DFT results

Compound; Space group; System; measured; Method; Result
Li6NBr3; Fm-3m; at 16 GPa; Li6NBr3 (Fm-3m) at ambient pressure: volume 17.59 Å³/atom (diffraction); SevenNet-0 (machine-learned potential); average volume per atom 13.0 Å³ per atom
manganese(II) sulfide (MnS); R-3m; under biaxial strain of -3.6% in the (0001) plane, other dimensions fixed; -; PBEsol; calculated Eg 0.00 eV